Simulation summary

lithium radium tin selenide Li₂RaSnSe₄ [I4̄2m] / PBEsol / atomic volume: 27 Å³ per atom
intermetallic TaVRu₂ [P4/mmm] / PBEsol / bulk elastic modulus: 270 GPa
SiGe₃N₄O₂ [P1] / BLYP (remark: doubtful: it includes the strain energy of another functional's geometry) / E_mix (ref. Si₂N₂O and Ge₂N₂O, both Cmc21): 3.822 meV atom⁻¹
CdSiP2 [I-42d], +3.6% uniaxial strain along [110], other dimensions held / RS-DDH / calculated VBM–CBM gap: 1.8 eV [expt.: unstrained CdSiP2 (I-42d): band gap = 2.2 eV]